DFT results

4H-CSi in P6₃mc; MEAM (force field) (remark: without LO-TO splitting); top optical phonon: 1205 cm⁻¹ [observed: CSi (3C (zinc blende), F-43m): highest zone-centre phonon = 797.5 cm⁻¹ (292 K, FTIR reflectance)]